| crystal | symmetry | case | theory | remark | calculated band gap [eV] | measured |
|---|---|---|---|---|---|---|
| orthorhombic ordered ZnS₀.₅Se₀.₅ | Pmc2₁, orthorhombic | - | r2SCAN | - | 2.33 | - |
| AuYS2 | P3m1 | (11-20) surface, 8.8 Å film | PBE | doubtful: the cells may differ in a second way, such as a distortion that only some of them made, so their differences needn't come from the stated change | 0.71 | - |
| rhombohedral Sb₂SSeTe | R3m, rhombohedral | 2D sheet, 3-layer-thick film | PBE+D3(BJ) | - | 0.23 | - |
| monoclinic Bi₄Se₄IBr₃ | Pm, monoclinic | - | HSE06 | - | 2.16 | - |
| orthorhombic VGeSn | Fdd2, orthorhombic | - | rVV10 | - | 0.00 | - |
| monoclinic Ni₃Te₄ | C2/m, monoclinic | - | LDA | - | 0.00 | - |
| rocksalt lithium chloride(0 0 1) slab | - | thickness t = 10.3 Å | PBE | - | 5.84 | bulk LiCl (Fm-3m): band gap = 9.5 eV (approximate, exciton absorption not clearly separated, optical absorption) |
| monoclinic RuCoSi₂(1 0 0) slab | P2₁, monoclinic | thickness t = 9.1 Å | LDA | - | 0.00 | - |
| monoclinic MgHg₂(0 0 1) slab | C2/m, monoclinic | thickness t = 13.5 Å | PBE | - | 0.00 | bulk MgHg2 (tI6 (MoSi2), I4/mmm): band gap = 0 eV (a metal, no gap) |
| cubic MgCdCr₄Se₈ | F4̄3m, cubic | - | LDA | - | 0.37 | - |
| tetragonal AgCuIn₄(1 0 0) slab | I422, tetragonal | thickness t = 6.9 Å | vdW-DF-cx | - | 0.00 | - |
| cubic ordered Mg₀.₂₅Zn₀.₇₅O | Pm3̄m, cubic | - | HSE06 | - | 2.74 | Mg0.25Zn0.75O (alloy, P63mc): band gap = 3.83 eV (film, optical absorption) |